formula, space group, case, theory, volume [Å³ per atom], experiment
SiSn, #160, ε_biax = -1.5% in the (0001) plane, PBEsol, 26.2, -
HfMoN2, P-6m2, at 15 GPa, rev-vdW-DF2, 10.5, -
AgInCuSn, #6, ε_biax = +1.2% in the (001) plane, PBEsol, 19.2, -
VW3CN3, #156, -, PBEsol, 9.8, -
As3N5, #44, ε_biax = -2.4% in the (100) plane, PBEsol, 10.9, -
Ti2Ta2Si3Ge, #25, -, MACE-MPA-0 (machine-learned potential), 15.9, -
zinc-blende AlP, F-43m, -1.5% uniaxial strain along [001], GFN1-xTB (tight binding), 21.4, -
LuTaO4, #113, -, r²SCAN, 12.8, LuTaO4 (P2/c): volume = 11.92 Å³/atom (diffraction)
Ag5PS4Cl2, #38, ε_biax = -0.8% in the (010) plane, LDA, 19.5, unstrained Ag5PS4Cl2 (Amm2): volume = 21.53 Å³/atom (diffraction)
Cu3Pt, #225, -, SevenNet-l3i5 (machine-learned potential), 12.7, -
PbZnS2, #187, -, LDA, 25.8, -
Fe4CoNi, #38, -, MACE-MPA-0 (machine-learned potential), 11.8, -
Pt3TeSSe4, #8, pressurized to 2 GPa, r²SCAN+D3(BJ), 20.4, -
Ti2SiN, #166, ε_biax = +1.5% in the (11-20) plane, PBE, 12.8, -
Ta2NbSbO10, #6, uniaxial strain ε = +2% along [100], PBE, 14.4, -
alpha-SrSi2, -, -, revTPSS, 23.1, volume = 23.04 Å³/atom (diffraction)
HgZnS2, #8, ε_biax = +0.8% in the (001) plane, r²SCAN, 22.7, -
fcc Ir, -, -, PBEsol, 14.1, volume = 14.15 Å³/atom (diffraction)
Zn2SO4, #13, -, MACE-MPA-0+D3(BJ) (machine-learned potential), 14.4, -
ZrMoN2, #187, ε_biax = +3% in the (0001) plane, LDA, 11.2, -
fluorite-type NbH2, -, -, PBE, 7.8, volume = 7.92 Å³/atom (diffraction)
InAlN2, #8, -, r²SCAN, 12.8, -
bcc Zr, -, -, PBEsol, 21.7, volume = 23.72 Å³/atom (diffraction)
Ti2V2Si3Ni, #6, -, PBE, 14.0, -